DFT results

At the PBEsol+D3(BJ)+SOC level, InAl₃P₂Sb₂ in #160 (remark: without LO-TO splitting) shows a highest-frequency Γ mode without LO–TO splitting of 435 cm-1.

According to HSE06, LiInTe₂ in #164 (remark: without LO-TO splitting) has a highest-frequency Γ mode without LO–TO splitting of 241 cm-1.

According to PET-OMAD-S (machine-learned potential), Zr₃Sn in #194 (remark: without LO-TO splitting) has a highest-frequency Γ mode without LO–TO splitting of 196 cm-1.

According to r2SCAN, ZnS in #156 (remark: without LO-TO splitting) has a highest-frequency Γ mode without LO–TO splitting of 342 cm-1. In experiments on ZnS (F-43m), the highest zone-centre phonon is 277 cm⁻¹ (Raman scattering at room temperature).